tetragonal InGa₂B₂N₅ (space group I4̄m2, No. 119) by PBE+D3(BJ) => enthalpy of formation -0.3 eV/atom
rhombohedral FePdSi₄ (space group R3̄m, No. 166), biaxial ε_∥ = -1.5%, (0001) plane by r2SCAN meta-GGA => theoretical energy gap 0.0 eV
rhombohedral LiBS₂ (space group R3m, No. 160), P = 6 GPa by PBE0@PBE => theoretical energy gap 2.5 eV
ScAlSb2 (space group P3m1) by HSE06 hybrid DFT => theoretical min. direct gap 1.951 eV
antifluorite K₂Te, biaxial ε_∥ = +1%, (110) plane by MACE-MPA-0 (machine-learned potential) => E_strain 0.779 meV/atom, ⟨σ_∥⟩ (tension positive) 0.266 GPa
rhombohedral Li₁₆Ta₂As₈O (space group R3̄, No. 148) by GGA-PBEsol => enthalpy of formation -0.8 eV/atom
cubic LuH₂ (space group Fm3̄m, No. 225), lattice fixed to that of LaH₂ by PET-OMat-S (machine-learned potential) => Voigt–Reuss–Hill shear modulus 29.39 GPa, Young's modulus (Voigt–Reuss–Hill average) 57.67 GPa, elastic tensor component C11 56.19 GPa, elastic tensor component C12 -0.31 GPa, elastic tensor component C44 30.17 GPa, isotropic Poisson ratio (VRH) -0.019
BAlSb2 (space group R3m) by DFT-LDA => Voigt–Reuss–Hill shear modulus 44.92 GPa, Young's modulus (Voigt–Reuss–Hill average) 111.2 GPa, elastic tensor component C11 126.1 GPa, elastic tensor component C12 34.45 GPa, elastic tensor component C13 36.96 GPa, elastic tensor component C33 172.8 GPa
Li2H2SbCl (space group Pm) by GGA-PBE => mean first-shell distance ⟨R⟩ for the Sb site 1.729 Å
trigonal PbSi₅ (space group P3m1, No. 156) by GGA-PBEsol => min. optical phonon freq. at Γ (imag. as negative) 51.04 cm^-1
monoclinic InGa₃Al₂N₆ (space group Cm, No. 8), biaxial ε_∥ = +2%, (001) plane by GGA-PBEsol (remark: doubtful) => m_h* (harmonic average over directions) 0.582 m0
B2 FeAl, biaxial ε_∥ = -2%, (001) plane by GGA-PBE => average volume per atom 12 A^3/atom; vs measured: unstrained FeAl (Pm-3m): volume = 12.32 Å³/atom (diffraction)
orthorhombic TiGeO₄ (space group Cmmm, No. 65), P = 7.5 GPa by CHGNet 0.3.0 (machine-learned potential) => average volume per atom 10 A^3/atom
CdZnTe2 (space group R3m) by GGA-PBE (remark: without LO-TO splitting) => highest phonon wavenumber at q = 0 (without LO–TO splitting) 164 cm^-1
cubic Cs₂HfI₆ (space group Fm3̄m, No. 225) by GGA-PBEsol => min. optical phonon freq. at Γ (imag. as negative) 14.59 cm^-1, average ε_∞ 4.506, polarization-averaged long-wavelength refractive index 2.123, optical birefringence (extraordinary minus ordinary) 0.000
orthorhombic ordered TiSi₀.₅Ge₀.₅ (space group Pmmm, No. 47) by PET-MAD-S 1.6 (machine-learned potential) => average volume per atom 15 A^3/atom
CuBiO2 (space group P3m1) by GGA-PBE => average volume per atom 17 A^3/atom
TiMo₂S₄Se₂, two-dimensional structure by GGA-PBE (remark: doubtful) => WF 5.7 eV
Ga2AlSb3 (space group I-4m2) by HSE06@PBE => theoretical energy gap 0.7 eV
MnNi₂Cl₆, two-dimensional structure by GGA-PBEsol => conduction band minimum below the vacuum level 5.5 eV
FeCoPdNi (space group Pmmm), +1.5% uniaxial strain along [010] by GGA-PBE => net magnetization 1.4 μ_B/atom; vs measured: unstrained Fe0.25Co0.25Ni0.25Pd0.25 (alloy, Fm-3m): saturation moment per atom = 1.458 μB (50 K, isothermal magnetization curve)
monoclinic ordered Ta₀.₅Nb₂.₅Mo₃Al₂ (space group C2, No. 5), biaxial ε_∥ = +1.2%, (001) plane by GGA-PBE (remark: doubtful) => N(E) within ~0.4 eV of E_F 0.868 states/eV per atom
Ti4ZnPbC2 (space group P-6m2), -3% uniaxial strain along [11-20] by MACE-MPA-0 (machine-learned potential) => E_strain 8.897 meV/atom, σ (uniaxial, tension positive) -6.507 GPa
trigonal ordered In₀.₅Al₀.₅N (space group P3m1, No. 156) by HSEsol => theoretical energy gap 1.9 eV; vs measured: In0.5Al0.5N (alloy, wurtzite, P63mc): optical gap = 2.56 eV (film, sputtered on sapphire, degenerate n-type 10^20-10^21 cm-3, Burstein-Moss shifted)
monoclinic Sc₃AlO₆ (space group Cm, No. 8) by DFT-LDA (remark: doubtful: it includes the strain energy of another functional's geometry) => enthalpy of formation -3.8 eV/atom
rhombohedral Pb₃Ge₂ (space group R3̄m, No. 166) by rev-vdW-DF2 (remark: doubtful: it includes the strain energy of another functional's geometry) => enthalpy of formation 0.2 eV/atom
monoclinic ordered Ge₀.₂₅Si₀.₇₅O₂ (space group C2, No. 5), biaxial ε_∥ = -0.8%, (001) plane by HSE06@PBE => theoretical min. direct gap 6.759 eV
hexagonal ordered CuSe₀.₅Te₀.₅ (space group P6̄m2, No. 187), -0.8% strain applied along the [0001] axis by GGA-PBE => average volume per atom 19 A^3/atom
orthorhombic RbVCrO₆ (space group Imma, No. 74) by RPBE => CBM effective mass 0.49 m0
GeSb₂Se₂Te₂, two-dimensional structure by GGA-PBEsol => mean nearest-neighbor separation 2.858 Å, distance between the outermost atomic planes 10.55 Å, lattice parameter along the a axis 4.071 Å, ⟨d_NN⟩ (Sb site, 6-fold coordination) 2.926 Å
monoclinic HfPtSe₄ (space group C2/m, No. 12), biaxial ε_∥ = -1%, (100) plane by rev-vdW-DF2 => E_strain 1.675 meV/atom, ⟨σ_∥⟩ (tension positive) -1.109 GPa
monoclinic SnZnSi₂O₆ (space group C2/c, No. 15) by GGA-PBEsol => average volume per atom 13 A^3/atom